HSE06 hybrid DFT gives Ga5AlP2As4 [R3] (+1.2% uniaxial strain along [1-100]) (remark: without LO-TO splitting) a highest phonon wavenumber at q = 0 (without LO–TO splitting) of 409 cm⁻¹. HSE06 hybrid DFT predicts that As2BaSrZn [Cmc21] has a formation energy from the elements of -1.1 eV atom⁻¹. WC predicts that CHf2N3Zr2 [Pmm2] has a density of states within about 0.2 eV of the Fermi energy of 0.301 states/eV per atom. DFT (PBEsol) predicts that LiRhSe2 [P-3m1] has a hole effective mass (harmonic mean over directions) of 0.580 mₑ, a GH of 35.97 GPa, an isotropic Young's modulus in the Voigt–Reuss–Hill (VRH) scheme of 90.70 GPa, an elastic stiffness c11 of 148.7 GPa and an elastic stiffness c12 of 54.13 GPa. DFT (PBEsol) predicts that ordered LiGaS1.5Se0.5 [C2] (remark: without LO-TO splitting) has a highest phonon wavenumber at q = 0 (without LO–TO splitting) of 379 cm⁻¹. DFT (PBEsol) gives AlCs2H6K [Fm-3m] a long-wavelength index of refraction (isotropic average) of 1.911 and a signed birefringence (nε − nω) of 0.000. r2SCAN meta-GGA predicts that AlO6ScSr2 [Fm-3m] has a resistivity ρ at 300 K of 32 μΩ cm. DFT (PBEsol) predicts that argutite (GeO2) (-0.75% isotropic strain within the (110) plane) (remark: without LO-TO splitting) has a highest phonon wavenumber at q = 0 (without LO–TO splitting) of 833 cm⁻¹. When unstrained GeO2 (rutile-type, P42/mnm) is measured, the highest zone-centre phonon is 873 cm⁻¹ (300 K, micro-Raman spectroscopy). DD-RSH-CAM predicts that Ca2SSb2Sr2 [I4/mmm] has a calculated minimum vertical band gap of 1.843 eV. SCAN+rVV10 predicts that AsRuTa [F-43m] has an effective mass of electrons of 0.22 mₑ. DFT-LDA predicts that Cu4InLi [F-43m] (remark: doubtful: it includes the strain energy of another functional's geometry) has a formation energy from the elements of -0.1 eV atom⁻¹. HSE06 hybrid DFT predicts that GePb3S4 [Amm2] has a calculated energy gap of 1.5 eV. r2SCAN meta-GGA predicts that Rb2LaBiS4 [P2/m] has a hole effective mass (harmonic mean over directions) of 0.721 mₑ and a highest phonon frequency at q = 0 for the cell used in the calculation of 257.4 cm⁻¹. WC predicts that BaF6VZn [P312] has a formation energy from the elements of -3.0 eV atom⁻¹. r2SCAN meta-GGA predicts that ordered Al0.5Ga1.5S3 [P1] has a highest phonon frequency at q = 0 for the cell used in the calculation of 496.0 cm⁻¹ and an E_mix (ref. Ga2S3 and Al2S3, both Cc) of 1.869 meV per atom. rSCAN predicts that In2Al3As3P2 [R3m] has a calculated energy gap of 1.8 eV. r2SCAN meta-GGA predicts that ordered IrNiGe0.5Si0.5 [P4mm] has a formation energy from the elements of -0.3 eV atom⁻¹. N12 predicts that ordered In0.5Al1.5BAs3 [P3m1] (lattice parameters set to InAl3B2P6 values) has a calculated energy gap of 0.0 eV. DFT (PBEsol) predicts that AlOs6Si [P4/mmm] (lattice parameters set to Ni6AlSi values) (remark: without LO-TO splitting) has a highest phonon wavenumber at q = 0 (without LO–TO splitting) of 498 cm⁻¹. rVV10 gives Mo2S2SeTe [Cm] (+1% biaxial strain in the (100) plane) an atomic volume of 21 Å³ per atom. r2SCAN meta-GGA gives MoTa4Ti [C2/m] (under uniaxial strain of -1.5% in the [100] direction) a length of lattice vector a of 10.14 angstrom, a length of lattice vector b of 3.247 angstrom, a unit cell dimension c of 6.647 angstrom, a density ρ of 13.85 g/cc, a mean nearest-neighbour distance of 2.772 angstrom and a minimum distance from Mo to its nearest neighbors of 2.715 angstrom. r2SCAN meta-GGA gives Ga2Se2Te2Zn [P1] an ε(0) of 11. DFT (PBEsol) predicts that orthorhombic Cu2GeSe3 [Imm2] has a density of states within about 0.4 eV of the Fermi energy of 0.200 states/eV per atom. HSE06 hybrid DFT gives AlGaNiZn [P4mm] a B0 of 112 GPa. HSE06 hybrid DFT predicts that BiNaOTe [P4/nmm] has a formation energy from the elements of -0.8 eV atom⁻¹. r2SCAN meta-GGA predicts that hexagonal GaN has a lattice thermal conductivity at room temperature, averaged over x, y and z of 232.1 W/mK, a lattice thermal conductivity κ⊥ (normal to c) at room temperature of 234.4 W/mK, a c-axis component of the lattice thermal conductivity tensor at room temperature of 227.7 W/mK and a lattice thermal conductivity (κxx + κyy + κzz)/3 at room temperature with one isotope per element of 317.6 W/mK. When it is measured, the thermal conductivity is 230 W/(m K) (295 K), the thermal conductivity is 2 W/(cm K) (single crystal, 1e+18 carriers per cm³, in the basal plane, 298 K, n-type, laser flash) and the thermal conductivity is 225 W/(m K) (wurtzite, along c, low defect density, natural isotopes). r2SCAN meta-GGA predicts that GeSi2 [I41/amd] (under uniaxial strain of -1% in the [100] direction) (remark: doubtful: two programs disagree under PBEsol) has a c-axis component of the lattice thermal conductivity tensor at room temperature of 52.06 W/mK. rVV10 predicts that ordered MgVI0.5Br3.5 [Cm] (remark: not the ground state) has a formation energy from the elements of -1.4 eV atom⁻¹. DFT (PBEsol) gives Ag2CdSe4Si [Pmn21] an effective mass of electrons of 0.08 mₑ. DFT (PBEsol) gives CoO2Pd delafossite (under 5 GPa pressure) a calculated energy gap of 0.0 eV. When CoO2Pd (R-3m) at ambient pressure is measured, the band gap is 0 eV (a metal, no gap). BEEF-vdW gives ordered Sn0.6Ge0.4 [Imm2] an atomic volume of 32 Å³ per atom. MS-B86bl predicts that InBN2 [P-4m2] (at 3 GPa) has an atomic volume of 10 Å³ per atom.